ZrCu (Pm-3m) was studied in DFT (PBEsol), where its average volume per atom equals 17 Å^3/atom.
C10H6Cl2N2S2 (P-1) (at 3 gigapascals) was studied in MGGAC, where its me* equals 0.90 m_e.
Na2AgPS4 (I-4) was studied in PET-MAD-S 1.6 (machine-learned potential), where its elastic stiffness coefficient c44 equals 12.04 GPa, its Poisson's ratio νH in the Hill approximation equals 0.357, its aggregate compressional wave velocity VP equals 4.077 km/s, its vt (polycrystal) equals 1.920 km/s and its θD^el equals 229.3 K.
BaAlInPo4 (P422) was studied in hybrid DFT (HSE06), where its calculated energy gap equals 1.2 eV.
Within MS1, silver hydrogen fluoride (P63/mmc) (biaxially strained by +0.8% in the (0001) plane) is found to have an average volume per atom of 15 Å^3/atom.
Within EAM (force field), Cu8Ag (I4/mmm) (remark: without LO-TO splitting) is found to have a maximum zone-center phonon frequency (no LO-TO splitting) of 262 1/cm.
Hg4STe3 (P-43m) (-0.75% biaxial strain in the (001) plane) was studied in GAM, where its average volume per atom equals 36 Å^3/atom.
Within hybrid DFT (HSE06), orthorhombic tridymite (SiO2) (C2221) (+2% uniaxial strain along [100]) is found to have a calculated smallest valence-to-conduction band gap at the same k-point of 7.350 eV. In experiments on unstrained SiO2 (P42/mnm), the optical gap is 8.75 eV (single crystal, 290 K, optical absorption threshold).
Within hybrid DFT (HSE06), TiZr2HfO8 (C222) (biaxially strained by -1.5% in the (010) plane) is found to have a calculated energy gap of 4.7 eV.
CrB-type YGe (Cmcm) was studied in DFT (PBEsol), where its vt (polycrystal) equals 3.115 km/s and its θD^el equals 366.2 K.
NbPb2S5Se (P3m1) was studied in r2SCAN+rVV10, where its ρ equals 5.937 g/cm3, its mean distance to the closest neighbouring atom equals 2.624 Å, its a equals 3.685 Å, its lattice constant c equals 17.76 Å and its ⟨dNN⟩ (Pb site, 6-fold coordination) equals 2.653 Å.
Mg3S2Se (Cm) was studied in PET-OMAD-S+D3(BJ) (machine-learned potential), where its E_f equals -1.4 eV/atom.
Within WC, AlGaPAs (P3m1) is found to have an average volume per atom of 22 Å^3/atom.
Within HSE12s, GaMn3 (Pmm2) is found to have a density of electronic states g(E) within roughly 0.2 eV on either side of the Fermi level of 0.527 states/eV per atom, a spin polarization P close to the Fermi level of -56.27 %, a largest local magnetic moment (spin contribution) of 4.533 μB and a relative energy E_rel (reference: P63/mmc structure) of 111.1 meV per atom. Measurements on GaMn3 (D0_22, I4/mmm) find an ordered moment of 3.29 μB (for Mn, 2b site, total magnitude, tilted 21 deg from c-axis, neutron diffraction).
Within MACE-MPA-0 (machine-learned potential), Cu4Ba3Sb4 (C2/m) (at 2 gigapascals) is found to have an average volume per atom of 26 Å^3/atom.
Within DFT (r2SCAN), Ag3Rb2CsAs2 (R-3m) (-4.5% equibiaxial strain in (0001), other strain components zero) is found to have a directional harmonic mean hole mass ⟨1/mh*⟩⁻¹ of 0.471 m_e, a strain-induced change in total energy of 23.62 meV per atom and an average in-plane normal stress (+ tensile, − compressive) of -3.057 GPa.
Within DFT (PBEsol), Cu5Pt4Co3 (P3m1) (under uniaxial strain of +0.75% in the [11-20] direction) is found to have an average volume per atom of 13 Å^3/atom.
CuAu3 (I4/mmm) was studied in EAM (force field), where its Hill shear modulus equals 24.02 GPa, its Young's modulus (Voigt–Reuss–Hill average) equals 69.42 GPa, its relative energy E_rel (reference: Pm-3m structure) equals -4.27 meV per atom and its Poisson's ratio νH in the Hill approximation equals 0.445.
Within DFT (r2SCAN), V2KS2O (P4/mmm) is found to have an E_f of -1.8 eV/atom.
Within hybrid DFT (HSE06), InSiO3 (P-31m) (under uniaxial strain of -3% in the [1-100] direction) is found to have a calculated energy gap of 3.4 eV.
Pt2MoSe5Te (Cm) (under uniaxial strain of -0.75% in the [010] direction) was studied in optPBE-vdW, where its strain-induced change in total energy equals 0.426 meV per atom and its stress along the uniaxial loading direction (positive for tension) equals -0.708 GPa.
Within DFT (r2SCAN), lutetium polonide (P63/mmc) (remark: doubtful) is found to have an average Fermi velocity of 4.327 10⁵ m/s.
Ba2RhPdSn4 (Amm2) (+3% biaxial strain in the (100) plane) was studied in DFT (r2SCAN), where its distance from Pd to its farthest first-shell neighbor equals 2.796 Å and its lattice strain Δd/d0 of the (100) planes equals -3.047 %.
Within MS1, ScPd2Cd (Fm-3m) is found to have an average volume per atom of 17 Å^3/atom.